{"formula": "NbMoN2", "sg": "P-3m1", "case": "+2% biaxial strain in the (10-10) plane, other dimensions held", "xc": "PET-MAD-S 1.6 (machine-learned potential)", "energy relative to the unstrained cell [meV/atom]": 18.88, "mean in-plane stress, positive in tension [GPa]": 14.21}
{"formula": "carbon dioxide", "sg": "P3221, #154", "xc": "PBEsol", "transverse speed of sound in a polycrystal [km/s]": 6.867, "elastic Debye temperature [K]": 1168, "measured": "CO2 (Pa-3): transverse speed of sound 1.65 km/s (80 K, sound velocity measurement by Yamashita and Kato); CO2 (solid, Pa-3): Debye temperature 140 K (calorimetric, from low-temperature heat capacity)"}
{"formula": "GdSn3", "sg": "P4/mmm", "xc": "PBEsol", "volume [Å³/atom]": 25.1, "measured": "GdSn3 (Pm-3m): volume 25.46 Å³/atom (diffraction)"}
{"formula": "InGaAsSb", "sg": "Pmm2", "case": "-1.5% biaxial strain in the (001) plane", "xc": "PET-OMAD-S (machine-learned potential)", "energy relative to the unstrained cell [meV/atom]": 2.644, "mean in-plane stress, positive in tension [GPa]": -1.009}
{"formula": "BaSnS2", "sg": "P21/c, #14", "case": "+1% uniaxial strain along [010]", "xc": "r2SCAN", "lowest optical phonon at the zone centre (negative if imaginary) [cm⁻¹]": 23.63, "mean electronic relative permittivity": 6.237, "long-wavelength refractive index (mean over directions)": 2.497}
{"formula": "IrRhNiAl3", "sg": "P3m1, #156", "xc": "LAK", "density of states within about 0.2 eV of the Fermi level [states/eV per atom]": 0.516}
{"formula": "sodium niobium oxide", "sg": "R3m, #160", "case": "+0.8% biaxial strain in the (0001) plane", "xc": "MACE-MPA-0 (machine-learned potential)", "energy relative to the unstrained cell [meV/atom]": 1.208, "mean in-plane stress, positive in tension [GPa]": 1.825}
{"formula": "InAuSb2", "sg": "P3m1", "xc": "PW91", "remark": "doubtful: it includes the strain energy of another functional's geometry", "formation energy [eV/atom]": 0.07}
{"formula": "wurtzite GaN", "sg": "P63mc", "xc": "PBEsol", "elastic Debye temperature [K]": 616.4, "measured": "Debye temperature 600 K (298 K)"}
{"formula": "HfSn2SiO8", "sg": "P3m1, #156", "xc": "PBEsol", "density [g/cm³]": 3.092, "mean distance to the nearest neighbour [Å]": 1.788, "lattice constant a [Å]": 5.940, "lattice constant c [Å]": 10.05, "mean distance from the Hf site to its 4 nearest neighbours [Å]": 1.908}
{"formula": "Ni3Ag3Sn2", "sg": "Amm2, #38", "xc": "PBEsol", "volume [Å³/atom]": 15.3}
{"formula": "WMo3C4", "sg": "Pmm2, #25", "xc": "PBE", "formation energy [eV/atom]": -0.19}
{"formula": "titania-II", "sg": "Pbcn, #60", "case": "+3% biaxial strain in the (010) plane", "xc": "PBE", "volume [Å³/atom]": 10.8, "measured": "unstrained TiO2 (P42/mnm): volume 10.40 Å³/atom (diffraction)"}
{"formula": "MgZnO2", "sg": "Cm, #8", "xc": "MACE-MPA-0 (machine-learned potential)", "volume [Å³/atom]": 9.9}
{"formula": "Tl2OsBr6", "sg": "Fm-3m", "case": "on the lattice of K2OsBr6", "xc": "PBEsol", "lowest optical phonon at the zone centre (negative if imaginary) [cm⁻¹]": -28.65}
{"formula": "MoReTe4", "sg": "P-6m2", "case": "at 8 GPa", "xc": "SCAN", "density of states within about 0.2 eV of the Fermi level [states/eV per atom]": 0.507}
{"formula": "Sr2PdAu3Ge4", "sg": "I212121", "xc": "LAK", "calculated band gap [eV]": 0.00}
{"formula": "ZnSiTe3", "case": "2D slab", "xc": "LDA", "density of states within about 0.2 eV of the Fermi level [states/eV per atom]": 0.356}
{"formula": "InSc3Al2N6", "sg": "P3m1, #156", "xc": "PET-MAD-S 1.6 (machine-learned potential)", "volume [Å³/atom]": 13.2}
{"formula": "platinum", "xc": "PBEsol", "density [g/cm³]": 21.53, "mean distance to the nearest neighbour [Å]": 2.771, "lattice constant a [Å]": 3.919, "mean distance from the Pt site to its 12 nearest neighbours [Å]": 2.771, "measured": "density 21.4 g/cm³ (at STP), a = 3.923 Å (fcc, 298 K, X-ray diffraction)"}
{"formula": "GaAl3Sb2As2", "sg": "Amm2, #38", "xc": "MACE-MPA-0 (machine-learned potential)", "bulk modulus [GPa]": 58}
{"formula": "strontium titanium oxide", "sg": "P4mm, #99", "xc": "MACE-MPA-0+D3(BJ) (machine-learned potential)", "volume [Å³/atom]": 12.1, "measured": "SrTiO3 (Pm-3m): volume 11.91 Å³/atom (diffraction)"}
{"formula": "MgGaAlO4", "sg": "Imma, #74", "case": "+1.5% biaxial strain in the (001) plane", "xc": "GLLB-SC", "calculated band gap [eV]": 6.74}
{"formula": "CdZnSeTe", "sg": "R3m", "case": "+2.4% biaxial strain in the (10-10) plane", "xc": "MACE-MPA-0 (machine-learned potential)", "lowest optical phonon at the zone centre (negative if imaginary) [cm⁻¹]": 37.44}
{"formula": "TaWAs2Cl2", "sg": "P-6m2, #187", "case": "at 4 GPa", "xc": "PBE+D3(BJ)", "volume [Å³/atom]": 17.3}
{"formula": "Ba2ZrTiO6", "sg": "P4/mmm, #123", "case": "+1.6% uniaxial strain along [001]", "xc": "rigid-ion Morse (force field)", "energy relative to the unstrained cell [meV/atom]": 2.611, "uniaxial stress, positive in tension [GPa]": 3.701}
{"formula": "germanium carbide", "sg": "P63/mmc, #194", "xc": "rev-vdW-DF2", "calculated band gap [eV]": 0.37}
{"formula": "hafnium titanate", "sg": "P-421m, #113", "case": "-1.6% biaxial strain in the (110) plane", "xc": "PBE", "lattice constant a [Å]": 4.739, "lattice constant c [Å]": 6.115, "density [g/cm³]": 7.024, "mean distance to the nearest neighbour [Å]": 1.968, "shortest distance from Ti to its first shell of neighbours [Å]": 1.932, "longest distance from Ti to its first shell of neighbours [Å]": 2.038, "measured": "unstrained HfTiO4 (Pbcn): density 7.21 g/cm³"}
{"formula": "Fe9PtSn2", "sg": "Cmmm", "xc": "PBEsol", "volume [Å³/atom]": 12.8}
{"formula": "InGaSe2", "sg": "R3m, #160", "xc": "MACE-MPA-0+D3(BJ) (machine-learned potential)", "shear modulus (Hill average) [GPa]": 17.32, "Young's modulus (Hill average) [GPa]": 43.33, "elastic constant C11 [GPa]": 76.00, "elastic constant C12 [GPa]": 26.09, "elastic constant C13 [GPa]": 8.80, "elastic constant C33 [GPa]": 40.66}
{"formula": "Ga2AlAs3", "sg": "I-4m2", "xc": "LDA", "electron effective mass [m_e]": 0.06}
{"formula": "Ga3NSe3", "sg": "P-62m, #189", "case": "at 3 GPa", "xc": "r2SCAN+D3(BJ)", "calculated smallest direct gap [eV]": 0.799}